Calculated properties

Crystal	Symmetry	System	Method	Remark	Result	measured
HfPd2NiGe2	P-4m2, no. 115	-	SevenNet-l3i5 (machine-learned potential)	-	lowest optical phonon at the zone centre (negative if imaginary) 36.79 cm⁻¹	-
Nb6MnAl	Pm-3	-	PET-OMat-S (machine-learned potential)	-	formation energy -0.1 eV/atom	-
Mg2CuAl	P63/mmc, no. 194	-	LDA	-	density of states within about 0.2 eV of the Fermi level 0.294 states/eV per atom	-
nickeline (nickel arsenide)	P63/mmc, no. 194	(0001) biaxial strain, ε = +2.25%	CHGNet 0.3.0 (machine-learned potential)	-	energy relative to the unstrained cell 6.238 meV/atom; mean in-plane stress, positive in tension 3.027 GPa	-
Ba2ZnBi2	Ibam	+2.4% uniaxial strain along [010]	r2SCAN	-	volume 39 Å³/atom	unstrained Ba2ZnBi2 (Ibam): volume 36.96 Å³/atom (200 K, diffraction)
Al4S4BrClI2	P1, no. 1	-	HSE06+D3	doubtful	electron effective mass 0.55 m_e	-
chromium(III) oxychloride	-	two-dimensional (2D) nanosheet, uniaxially strained in-plane by +0.5%, normal to a shortest lattice vector	r2SCAN	-	lattice constant a 3.188 Å; lattice constant b 3.888 Å; mean distance to the nearest neighbour 2.102 Å; height between the outermost atoms 5.069 Å; shortest distance from Cl to its first shell of neighbours 2.325 Å; longest distance from Cl to its first shell of neighbours 2.325 Å	-
La4Os4AlGa	C2, no. 5	-	HSE06	-	calculated band gap 0.0 eV	-
Sc2Co2Ge3	Cmcm, no. 63	-	HSE06	-	calculated band gap 0.0 eV	-
AgZn2AlTe4	I-42m, no. 121	-	HSE06	-	calculated smallest direct gap 1.979 eV	-
Cr2NiPt5	I4/mmm, no. 139	-	LDA	-	density of states within about 0.2 eV of the Fermi level 1.316 states/eV per atom; spin polarisation near the Fermi level 62.49 %; largest spin moment on one atom 2.586 μB	-
yttrium hexaboride	Pm-3m, no. 221	uniaxial [111] strain of +3%	HSE06	-	calculated band gap 0.0 eV	-
ZrNi5Ag2	I4/mmm, no. 139	-	MACE-MPA-0 (machine-learned potential)	-	lowest optical phonon at the zone centre (negative if imaginary) 91.80 cm⁻¹	-
PdAu2In2	P-3m1	on the lattice of CoAu2In2	r2SCAN	-	calculated band gap 0.0 eV	-
chalcopyrite CuGaS2	I-42d	+1.5% uniaxial strain along [100]	PBEsol	-	electron effective mass 0.13 m_e	unstrained CuGaS2 (I-42d): electron mass 0.13 m_e (phase-shift-difference)
TaTiAl6	Cmme, no. 67	at a pressure of 8 GPa	r2SCAN	-	lattice constant a 5.313 Å; lattice constant b 8.382 Å; lattice constant c 10.62 Å; density 5.486 g/cm³; mean distance to the nearest neighbour 2.642 Å; mean distance from the Ta site to its 12 nearest neighbours 2.767 Å	-
CdNbF6	Fm-3m, no. 225	-	LDA	-	bulk modulus 98 GPa	-
Cr4BC	P4/mbm, no. 127	-	r²SCAN+rVV10	-	volume 9 Å³/atom	-
NbMoB2	Amm2, no. 38	-	HSE06	-	calculated band gap 0.0 eV	-
CaYIr2Ga	Imm2	-	r²SCAN-L	doubtful: it includes the strain energy of another functional's geometry	formation energy -0.8 eV/atom	-
Ba2PtNiS6	Fm-3m, no. 225	at a pressure of 2 GPa	WC	-	density of states within about 0.2 eV of the Fermi level 1.114 states/eV per atom	-
δ′-niobium nitride	-	+3.38% [0001]/[1-100] shear strain	LAK	-	calculated band gap 0.0 eV	unstrained NbN (phase not stated): band gap 0 eV (a metal, no gap)
Rb4AuI2Cl	Imma, no. 74	-	HSE06	-	formation energy -1.4 eV/atom	-
HfSi3C4	Amm2	-	sX-LDA	-	volume 11 Å³/atom	-
Ti2FeIr2PdTl2	P-4m2, no. 115	-	HSE06	-	lowest optical phonon at the zone centre (negative if imaginary) 74.90 cm⁻¹	-
Pt3TeSSe4	P3m1, no. 156	-	PET-MAD-S 1.6 (machine-learned potential)	doubtful: it includes the strain energy of another functional's geometry	formation energy -0.4 eV/atom	-
Be3ZnS3Te	Pm	-	HSE06	-	calculated smallest direct gap 2.539 eV; median energy of the optical transitions 7.459 eV	-
lead telluride	P63mc, no. 186	lattice parameters set to HgTe values	PBEsol	without LO-TO splitting	highest zone-center phonon 171 cm-1	unstrained PbTe (rocksalt, Fm-3m): highest zone-centre phonon 31.46 cm⁻¹ (296 K, inelastic neutron scattering)
Sr2IrPtGa4	Amm2, no. 38	-	HSE06	doubtful: it includes the strain energy of another functional's geometry	formation energy -0.7 eV/atom	-
Na2Ga2SeTe3	Fmm2	on the lattice of In2Ga2SeTe3	PBEsol	-	calculated band gap 0.5 eV	-
LaNi4Ga2Al	R-3m, no. 166	-	r2SCAN	-	density of states within about 0.2 eV of the Fermi level 0.584 states/eV per atom	-
La4VP2Se	P2/m, no. 10	-	HSE06	not the ground state	calculated band gap 0.0 eV	-